crystal & space group & case & measured & theory & remark & result \\
\hline
LaFe₂Si & - & thin film exposing the (11-20) face, thickness ≈ 8 Å, indices referred to the ordered cell, Os substituted for the outermost Fe & - & MS1 & - & net magnetization 0.5 μ_B/atom \\
Ca₂PdZn₇ & P-4m2, no. 115 & neutral B interstitial, supercell of 30 atoms & - & r2SCAN & - & greatest distance moved by any host atom 0.313 Å \\
Sn₂TiO₄ & P4₂/mbc, no. 135 & - & a = 8.492, c = 5.923 Å (X-ray diffraction) & PBEsol & - & lattice parameter a 8.475 Å; c-axis length 5.918 Å \\
4Ha-tantalum diselenide & - & Ti substituting for Ta (site 2 of 3), 1/16 substitution & - & r2SCAN & doubtful: the cells may differ in a second way, such as a distortion that only some of them made, so their differences needn't come from the stated change & density of states within about 0.4 eV of the Fermi energy 0.557 states/eV per atom \\
Sc4Zn & I4/mmm & (101) surface, 9.6 Å film & - & HSE12 & - & calculated electronic band gap 0.0 eV \\
γ-GaSe & R3m & Au substituting for Ga (site 1 of 2), 1 in 14 & undoped GaSe (R3m): band gap = 2.0 eV & HSE06+D3(BJ) & - & calculated largest energy gap near the Fermi level 0.811 eV; calculated E_gap (HOMO-LUMO) 0.441 eV \\
Ir₃Zn₂ & R-3m, no. 166 & Au substituting for Zn, 1/14 substitution & - & PBEsol & - & density of states within about 0.4 eV of the Fermi energy 0.726 states/eV per atom \\
Mo₃S₂Se₃Te & Cm, no. 8 & - & - & r²SCAN+D3(BJ) & - & volume per atom 20 A^3/atom \\
WNi4 & C2/m & - & WNi4 (alloy, Fm-3m): Young's modulus = 253 GPa (film, nanoindentation) & r2SCAN & - & density of states within about 0.4 eV of the Fermi energy 1.119 states/eV per atom; electron spin polarization in an energy window around EF -53.09 %; isotropic shear modulus μ (Hill approximation) 58.21 GPa; VRH-averaged elastic modulus E 160.5 GPa; maximum site-projected spin moment 0.812 μB; Poisson's ratio (Hill) 0.378 \\
Ir₂CoAl & - & thin film exposing the (11-20) face, around 8 angstroms thick, outermost aluminum swapped out for silver & - & BEEF-vdW & - & density of states within about 0.2 eV of the Fermi energy 1.109 states/eV per atom; electron spin polarization in an energy window around EF -19.79 %; maximum site-projected spin moment 1.603 μB \\
D019 WIr₃ & P6₃/mmc, no. 194 & - & - & HSE12 & - & density of states within about 0.4 eV of the Fermi energy 0.417 states/eV per atom \\
Zr₅NiSb₃ & P6₃/mcm, no. 193 & Co substituting for Ni, doped with 16.7% cobalt & - & r2SCAN & - & density of states within about 0.4 eV of the Fermi energy 0.642 states/eV per atom \\
Ni2Cu5Al & Pbam & neutral Al-on-Ni antisite, 32-atom cell, from the pure elements & - & SevenNet-0 (machine-learned potential) & - & E_form -0.4 eV \\
PbCdSe2 & P63mc & (10-10) surface, 3.7 Å film & - & rev-vdW-DF2 & doubtful: it includes the strain energy of another functional's geometry & surface formation energy 0.3 J m⁻² \\
K₆CuSi₂O₈ & P-1, no. 2 & S substituting for O (site 3 of 4), doped with 6.25% sulfur & - & HSE06 & - & lattice parameter a 6.309 Å; unit-cell parameter b 6.773 Å; c-axis length 7.688 Å; mean shortest interatomic distance from the doping site 2.163 Å; volume change per atom 4.138 % \\
Sc2ZnAl3 & Pmm2 & Li substituting for Zn, 25% Li & - & r²SCAN+rVV10 & - & density of states within about 0.4 eV of the Fermi energy 0.503 states/eV per atom \\